DFT results

[DFT (PBEsol)] tetragonal ordered Cd0.2Zn0.8O (No. 82): strong-absorption onset (α = 10 μm⁻¹) = 2.084 eV, R at 589 nm = 14.47 %, n(589 nm) = 2.092, extinction coefficient k at 589 nm = 0.473, n(193 nm) = 1.987, extinction coefficient k at 193 nm = 0.587
[mBJ] orthorhombic Al6RuFe (No. 31): strong-absorption onset (α = 10 μm⁻¹) = 1.052 eV, R at 589 nm = 48.08 %, n(589 nm) = 4.810, extinction coefficient k at 589 nm = 1.817, n(193 nm) = 1.196, extinction coefficient k at 193 nm = 2.638
[SCAN] ScInW2O8 (P-3m1): strong-absorption onset (α = 10 μm⁻¹) = 4.772 eV, R at 589 nm = 11.11 %, n(589 nm) = 2.000, extinction coefficient k at 589 nm = 0.000, n(193 nm) = 1.997, extinction coefficient k at 193 nm = 1.650
[HSE06 hybrid DFT] monoclinic Al4C3 (No. 12): strong-absorption onset (α = 10 μm⁻¹) = 4.227 eV, R at 589 nm = 21.44 %, n(589 nm) = 2.725, extinction coefficient k at 589 nm = 0.000, n(193 nm) = 2.916, extinction coefficient k at 193 nm = 2.267; vs experiment: Al4C3 (R-3m): refractive index 2.7 (at 589 nm, single value)
[DFT (PBEsol)] monoclinic ordered BeSiSb0.5As1.5 (No. 5): strong-absorption onset (α = 10 μm⁻¹) = 2.179 eV, R at 589 nm = 41.18 %, n(589 nm) = 4.554, extinction coefficient k at 589 nm = 0.346, n(193 nm) = 1.229, extinction coefficient k at 193 nm = 2.699
[DFT (PBEsol)] Li4CaBi2 (C2/m): strong-absorption onset (α = 10 μm⁻¹) = 1.642 eV, R at 589 nm = 49.69 %, n(589 nm) = 4.699, extinction coefficient k at 589 nm = 2.210, n(193 nm) = 0.809, extinction coefficient k at 193 nm = 1.738
[DFT (PBEsol)] LiGaSeS (I212121): strong-absorption onset (α = 10 μm⁻¹) = 3.196 eV, R at 589 nm = 21.21 %, n(589 nm) = 2.707, extinction coefficient k at 589 nm = 0.000, n(193 nm) = 2.246, extinction coefficient k at 193 nm = 1.852
[r2SCAN meta-GGA] SrBi2O6 (P-31m), Nb substituting for Bi, 16.7% Nb: strong-absorption onset (α = 10 μm⁻¹) = 2.809 eV, R at 589 nm = 16.31 %, n(589 nm) = 2.355, extinction coefficient k at 589 nm = 0.021, extinction coefficient k at 193 nm = 0.650
[GW (G0W0 from r²SCAN)] triclinic CdLiAgSiSe2S2 (No. 1): strong-absorption onset (α = 10 μm⁻¹) = 3.820 eV, R at 589 nm = 17.11 %, n(589 nm) = 2.411, extinction coefficient k at 589 nm = 0.000, n(193 nm) = 2.338, extinction coefficient k at 193 nm = 1.499
[HSE12s] trigonal TiBaAsPO8 (No. 143): strong-absorption onset (α = 10 μm⁻¹) = 5.130 eV, R at 589 nm = 8.623 %, n(589 nm) = 1.831, extinction coefficient k at 589 nm = 0.000, n(193 nm) = 1.540, extinction coefficient k at 193 nm = 0.458
[HSE06 hybrid DFT] Pb2Sn2SeTe2S (Pm): strong-absorption onset (α = 10 μm⁻¹) = 1.076 eV, R at 589 nm = 63.45 %, n(589 nm) = 5.885, extinction coefficient k at 589 nm = 4.123, n(193 nm) = 1.220, extinction coefficient k at 193 nm = 1.759
[HSE06 hybrid DFT] monoclinic Al4CdSb2As2Se (No. 6): strong-absorption onset (α = 10 μm⁻¹) = 2.779 eV, R at 589 nm = 30.41 %, n(589 nm) = 3.455, extinction coefficient k at 589 nm = 0.111, n(193 nm) = 1.386, extinction coefficient k at 193 nm = 2.595
[HSE06+D3] trigonal AlGeS3 (No. 162): strong-absorption onset (α = 10 μm⁻¹) = 3.608 eV, R at 589 nm = 19.86 %, n(589 nm) = 2.608, extinction coefficient k at 589 nm = 0.000, n(193 nm) = 2.891, extinction coefficient k at 193 nm = 1.465
[r2SCAN meta-GGA] orthorhombic ordered K0.5Na0.5AgI2 (No. 23): strong-absorption onset (α = 10 μm⁻¹) = 3.393 eV, R at 589 nm = 12.92 %, n(589 nm) = 2.122, extinction coefficient k at 589 nm = 0.000, n(193 nm) = 2.076, extinction coefficient k at 193 nm = 1.088
[optPBE-vdW] LiNbO3-type MgTiO3 (R3c), Cd substituting for Ti, 1 in 8: strong-absorption onset (α = 10 μm⁻¹) = 0.536 eV, R at 589 nm = 12.31 %, n(589 nm) = 2.077, extinction coefficient k at 589 nm = 0.080, n(193 nm) = 2.275, extinction coefficient k at 193 nm = 1.326
[DFT (PBEsol)] monoclinic Hg2Zn2BeTe5 (No. 6): strong-absorption onset (α = 10 μm⁻¹) = 1.784 eV, R at 589 nm = 39.45 %, n(589 nm) = 3.989, n(193 nm) = 1.253, extinction coefficient k at 193 nm = 2.333
[DFT (PBEsol)] orthorhombic Cr2In3ScO12 (No. 38): strong-absorption onset (α = 10 μm⁻¹) = 2.631 eV, R at 589 nm = 23.23 %, n(589 nm) = 2.861, extinction coefficient k at 589 nm = 0.003, n(193 nm) = 2.129, extinction coefficient k at 193 nm = 1.208
[TASK] monoclinic CaH4SeO6 (No. 15), S-on-O substitution (next to 2 H and 1 Se), 1 in 12: strong-absorption onset (α = 10 μm⁻¹) = 5.960 eV, R at 589 nm = 6.098 %, n(589 nm) = 1.656, extinction coefficient k at 589 nm = 0.000, n(193 nm) = 2.111, extinction coefficient k at 193 nm = 0.340
[SOGGA11-X] monoclinic Zn4Cd2S3Se3 (No. 8): strong-absorption onset (α = 10 μm⁻¹) = 4.686 eV, R at 589 nm = 14.07 %, n(589 nm) = 2.200, extinction coefficient k at 589 nm = 0.000, n(193 nm) = 2.964, extinction coefficient k at 193 nm = 0.705
[DFT (PBEsol)] Sb4SiS8 (F-43m): strong-absorption onset (α = 10 μm⁻¹) = 1.806 eV, R at 589 nm = 38.90 %, n(589 nm) = 4.195, extinction coefficient k at 589 nm = 0.689, n(193 nm) = 1.313, extinction coefficient k at 193 nm = 1.806
[r2SCAN meta-GGA] orthorhombic Si2N2O (No. 36): strong-absorption onset (α = 10 μm⁻¹) = 7.301 eV, R at 589 nm = 8.178 %, n(589 nm) = 1.801, extinction coefficient k at 589 nm = 0.000, n(193 nm) = 2.135, extinction coefficient k at 193 nm = 0.006; vs experiment: refractive index 1.74 (at 589 nm, least principal value)
[r2SCAN meta-GGA] monoclinic ordered CsRb2Au3Sb0.5As1.5 (No. 6): strong-absorption onset (α = 10 μm⁻¹) = 2.078 eV, R at 589 nm = 36.86 %, n(589 nm) = 4.013, extinction coefficient k at 589 nm = 0.542, n(193 nm) = 1.336, extinction coefficient k at 193 nm = 1.147
[r2SCAN meta-GGA] LiTiIrSn (F-43m): strong-absorption onset (α = 10 μm⁻¹) = 1.719 eV, R at 589 nm = 54.94 %, n(589 nm) = 6.025, extinction coefficient k at 589 nm = 2.034, n(193 nm) = 1.668, extinction coefficient k at 193 nm = 2.103
[r2SCAN meta-GGA] orthorhombic ZrO2 (No. 62): strong-absorption onset (α = 10 μm⁻¹) = 5.214 eV, R at 589 nm = 12.52 %, extinction coefficient k at 589 nm = 0.000, n(193 nm) = 2.464, extinction coefficient k at 193 nm = 1.395; vs experiment: ZrO2 (cubic, Fm-3m): refractive index 2.16 (single crystal, at 589 nm, synthetic cubic zirconia gem)
[TASK] monoclinic ordered Mg0.5Cd0.5HfTiO5 (No. 8): strong-absorption onset (α = 10 μm⁻¹) = 4.366 eV, R at 589 nm = 11.15 %, n(589 nm) = 2.003, extinction coefficient k at 589 nm = 0.000, n(193 nm) = 2.135, extinction coefficient k at 193 nm = 0.520
[HSE06 hybrid DFT] ilmenite TiCdO3: strong-absorption onset (α = 10 μm⁻¹) = 4.978 eV, R at 589 nm = 12.98 %, n(589 nm) = 2.126, extinction coefficient k at 589 nm = 0.000, n(193 nm) = 2.320, extinction coefficient k at 193 nm = 1.316
[DFT-LDA] monoclinic AuAgCaSiS4 (No. 5): strong-absorption onset (α = 10 μm⁻¹) = 2.595 eV, R at 589 nm = 26.30 %, n(589 nm) = 3.104, extinction coefficient k at 589 nm = 0.071, n(193 nm) = 1.962, extinction coefficient k at 193 nm = 1.754
[DD-PBE0] WTeO6 (R-3): strong-absorption onset (α = 10 μm⁻¹) = 4.202 eV, R at 589 nm = 15.61 %, n(589 nm) = 2.306, extinction coefficient k at 589 nm = 0.000, n(193 nm) = 1.601, extinction coefficient k at 193 nm = 1.239
[DFT (PBEsol)] orthorhombic ordered Rb0.5Cs0.5Au2As0.25P0.75 (No. 21): strong-absorption onset (α = 10 μm⁻¹) = 1.268 eV, R at 589 nm = 41.02 %, extinction coefficient k at 589 nm = 2.103, n(193 nm) = 1.515, extinction coefficient k at 193 nm = 1.169
[HSE06 hybrid DFT] triclinic InAl3Ga2N6 (No. 1): strong-absorption onset (α = 10 μm⁻¹) = 4.540 eV, R at 589 nm = 14.19 %, n(589 nm) = 2.208, extinction coefficient k at 589 nm = 0.000, n(193 nm) = 2.643, extinction coefficient k at 193 nm = 0.581
[r2SCAN meta-GGA] SrCaAg4Ge2S8 (P222): strong-absorption onset (α = 10 μm⁻¹) = 2.755 eV, R at 589 nm = 23.29 %, n(589 nm) = 2.865, extinction coefficient k at 589 nm = 0.047, n(193 nm) = 2.238, extinction coefficient k at 193 nm = 1.794
[r2SCAN meta-GGA] tetragonal ordered Sn0.5Ge2Si0.5C (No. 82): strong-absorption onset (α = 10 μm⁻¹) = 1.840 eV, R at 589 nm = 43.79 %, n(589 nm) = 4.713, extinction coefficient k at 589 nm = 0.950, n(193 nm) = 1.541, extinction coefficient k at 193 nm = 2.776